Computed values

Compound & Symmetry & System & Theory & Remark & Result & experiment \\
\hline
Hg2Zn4S3Te3 & P3m1 & - & r²SCAN & - & lowest optical-branch frequency at the BZ center (negative for an imaginary mode) 10.28 cm⁻¹ & - \\
D022 VAl3 & - & -1.6% uniaxial deformation along [100] & MACE-MPA-0 (machine-learned potential) & - & energy difference ΔE with respect to the unstrained lattice 0.990 meV per atom; tension-positive uniaxial stress -1.413 GPa & - \\
Ba2Zn4Al2SiGe & Amm2 & -0.75% uniaxial deformation along [001] & r²SCAN+SOC & - & volume per atom 21.7 Å3/atom & - \\
BAl2PAs2 & I-4m2 & - & DFT-LDA & - & calculated smallest direct gap 0.927 eV & - \\
BaCuSb & Cmcm & - & r²SCAN & - & volume per atom 29.2 Å3/atom & - \\
Ni6SnAs & P4/mmm & - & GGA-PBEsol & without LO-TO splitting & highest phonon wavenumber at q = 0 (without LO–TO splitting) 278 cm⁻¹ & - \\
BaSrLaRuO6 & R3 & +1.5% uniaxial strain along [11-20] & HSE & not the ground state & calculated bandgap energy 2.28 eV & - \\
BaZrS3 & R-3c & - & MS1 & - & volume per atom 25.4 Å3/atom & - \\
Ba2ZnO2Cl2 & C2/m & - & GGA-PBEsol & - & E_form -2.34 eV/atom & - \\
ZrSiO4 & P4/nbm & - & PET-MAD-S 1.6+D3(BJ) (machine-learned potential) & - & average κ_L at room temperature 16.19 W/mK; κ_ph(300 K) perpendicular to the c axis 14.21 W/mK; lattice contribution to the c-axis thermal conductivity at room temperature 20.15 W/mK; Tr(κ_L)/3 at room temperature with zero isotopic mass variance 16.57 W/mK & ZrSiO4 (zircon, I41/amd): thermal conductivity = 6.1 W/(m K) (ceramic), thermal conductivity = 0.0401 W/(cm K), or 4.01 W/(m K) (single crystal, in the basal plane, 318.7 K, natural crystal with some impurity), thermal conductivity = 4.05 W/(m K) (single crystal, along c, 311 K, natural mineral, high vacuum apparatus) \\
Pb3Ge5 & Amm2 & +1.5% equibiaxial strain in (010) & r²SCAN & - & longest center-to-vertex distance in the Pb coordination polyhedron 2.915 angstrom; out-of-plane strain normal to (010) -1.304 % & - \\
TiVPd8 & P4/m & - & HSE & - & volume per atom 14.9 Å3/atom & - \\
ordered Ga0.5Al0.5N & P4/nmm & at a pressure of 4 GPa & r²SCAN & - & lowest optical-branch frequency at the BZ center (negative for an imaginary mode) 164.0 cm⁻¹; average κ_L at room temperature 24.09 W/mK; κ_ph(300 K) perpendicular to the c axis 26.41 W/mK; lattice contribution to the c-axis thermal conductivity at room temperature 19.45 W/mK; Tr(κ_L)/3 at room temperature with zero isotopic mass variance 24.26 W/mK & - \\
ZrAgAl & P-6m2 & - & BLYP & - & volume per atom 19.8 Å3/atom & - \\
TaVNi6 & Cmmm & - & r²SCAN & without LO-TO splitting & highest phonon wavenumber at q = 0 (without LO–TO splitting) 284 cm⁻¹ & - \\
Cs2Ac2SeS3 & Pm & - & PET-OMat-S (machine-learned potential) & - & polycrystalline shear wave velocity 1.865 km s⁻¹; Debye temperature Θ_D from the average sound velocity 186.2 K & - \\
YScAu & I4mm & - & SevenNet-l3i5 (machine-learned potential) & without LO-TO splitting & highest phonon wavenumber at q = 0 (without LO–TO splitting) 181 cm⁻¹ & - \\
Y2ScInN4 & Pmm2 & -3.6% uniaxial deformation along [001] & revTPSS & - & volume per atom 13.1 Å3/atom & - \\
Ba3RhO6 & C2/m & - & r²SCAN & not the ground state & E_form -2.10 eV/atom & - \\
NaO & P-62m & - & BEEF-vdW & - & volume per atom 13.0 Å3/atom & volume = 12.48 Å³/atom (diffraction) \\
rock-salt BaTe & Fm-3m & +3% equibiaxial strain in (110) & HSE06@PBE & - & calculated bandgap energy 2.12 eV & - \\
GeSn6C & P3m1 & - & DFT-LDA & - & volume per atom 26.8 Å3/atom & - \\
ScHf3Ti2 & Amm2 & - & PET-OMAD-S (machine-learned potential) & - & volume per atom 20.2 Å3/atom & - \\
CuSnO2 & P63/mmc & - & PET-OMat-S (machine-learned potential) & without LO-TO splitting & highest phonon wavenumber at q = 0 (without LO–TO splitting) 471 cm⁻¹ & - \\
CO2 & Pa-3 & - & r²SCAN+D3(BJ) & - & lowest optical-branch frequency at the BZ center (negative for an imaginary mode) 73.44 cm⁻¹ & - \\
Ba3Sc4O9 & R-3m & - & HSE & - & volume per atom 14.3 Å3/atom & - \\
Ga2Al2P3Sb & R3m & shear strain of +6.75% between the [0001] and [1-100] directions & r²SCAN & - & energy difference ΔE with respect to the unstrained lattice 13.42 meV per atom; shear stress 2.889 GPa & - \\
Zr5V & C2/m & - & r²SCAN & - & mean V-site bond distance (CN = 8) 2.845 angstrom & - \\
B19 TiAu & Pmma & (100) plane strained biaxially by -3%, remaining dimensions unchanged & DFT-LDA & - & D(E) averaged from about 0.2 eV below to about 0.2 eV above E_F 1.176 states/eV per atom; mean carrier speed at the Fermi energy 2.717 10⁵ m/s; maximum local spin moment 0.000 Bohr magnetons & unstrained TiAu (orthorhombic Pmma): ordered moment = 0.15 μB (for Ti, neutron diffraction) \\
CdZn3S3Te & P3m1 & - & HSE & - & lowest optical-branch frequency at the BZ center (negative for an imaginary mode) 40.65 cm⁻¹ & - \\
Ni2Si & Fm-3m & - & HSEsol & - & D(E) averaged from about 0.2 eV below to about 0.2 eV above E_F 0.494 states/eV per atom; mean carrier speed at the Fermi energy 6.680 10⁵ m/s & - \\
ZnHfN2 & I4_1/amd & - & GGA-PBEsol & - & bulk modulus B_0 195 GPa & - \\